We ran DFT (PBE) on hexagonal SnGe2C in P-6m2, no. 187 and found that its cell length a is 3.824 Å, its lattice constant c is 12.70 Å, its density is 5.699 g/cm^3 and its average nearest-neighbor distance ⟨dNN⟩ is 2.184 Å. When tetragonal Nb3Mo3C4 in P4mm, no. 99 is calculated with MACE-MPA-0 (machine-learned potential), the C44 is 97.98 GPa, the Poisson's ratio (Hill) is 0.322, the polycrystalline longitudinal sound velocity is 7.775 km s⁻¹, the isotropic aggregate VS is 3.981 km s⁻¹ and the elastic-constant Debye temperature TD is 573.9 K. We ran MACE-MPA-0 (machine-learned potential) on monoclinic Zr3NiSi4 in Pm, no. 6 and found that its G_VRH is 54.66 GPa and its Young's modulus (Voigt–Reuss–Hill average) is 143.1 GPa. We ran DFT (PBE) on hexagonal Cd2In2O5 in P63/mmc, no. 194 (with the lattice vectors of Mg2In2O5) and found that its average nearest-neighbor distance ⟨dNN⟩ is 2.083 Å and its average of the 4 shortest interatomic distances from the Cd site is 2.110 Å. When orthorhombic Ba2ZnBiSb in Ima2, no. 46 ((100) biaxial strain, ε∥ = +2.4%, ε⊥ = 0) is calculated with DFT (PBE), the average nearest-neighbor distance ⟨dNN⟩ is 3.100 Å, the shortest Bi–neighbor distance in the first coordination shell is 2.914 Å and the largest Bi–ligand distance in the first coordination shell is 2.914 Å. In experiments on SiC (24-layer polytype, R3m) at ambient pressure, the volume is 10.37 Å³/atom (diffraction). We ran revTPSS on 4H-SiC in P63mc (at 12 GPa, started as P63mc (form 1)) and found that its mean atomic volume is 9.8 A^3/atom. When FeSeS in Pmn21 (+2.4% biaxial strain in the (100) plane, other dimensions held) is calculated with HSE06 hybrid DFT, the calculated band gap is 1.57 eV. We ran r2SCAN+rVV10 on 1T-IrTe2 ((0001) in-plane biaxial strain of +2%) and found that its density of states within about 0.2 eV of the Fermi energy is 0.560 states/eV per atom and its mean Fermi velocity ⟨vF⟩ is 6.030 10⁵ m/s. When orthorhombic ZrTiS4 in Cmmm, no. 65 is calculated with MACE-MPA-0 (machine-learned potential), the formation energy per atom is -1.28 eV atom⁻¹. We ran DFT (PBE) on monoclinic Ti5Nb2N7 in C2/m, no. 12 (C2/m ordered phase, 48% dissimilar pairs) and found that its density of states within about 0.4 eV of the Fermi energy is 0.442 states/eV per atom. When tetragonal RuFe2Ni in P4/mmm, no. 123 is calculated with CHGNet 0.3.0 (machine-learned potential), the mean atomic volume is 12.2 A^3/atom. We ran CHGNet 0.3.0 (machine-learned potential) on CuIn2SnO6 in P-6m2 (-1% biaxial strain in the (0001) plane) and found that its mean atomic volume is 12.9 A^3/atom. We ran DFT (PBE) on NiPdSi2 in Pmc21 and found that its mean atomic volume is 13.6 A^3/atom. We ran EAM (force field) on W4Pt3 in I4mm (remark: doubtful: it relaxed to a cell whose proportions differ from the given one's by over 8%) and found that its lowest Γ-point phonon frequency excluding acoustic modes (imaginary reported as negative) is 37.35 cm-1. We ran MACE-MPA-0 (machine-learned potential) on monoclinic MnCo2Ni3 in C2/m, no. 12 and found that its lowest Γ-point phonon frequency excluding acoustic modes (imaginary reported as negative) is 156.3 cm-1. When NbRuCoAl in P4mm (+2% uniaxial strain along [001]) is calculated with r2SCAN meta-GGA (remark: without LO-TO splitting), the ω_max(Γ) is 366 cm-1.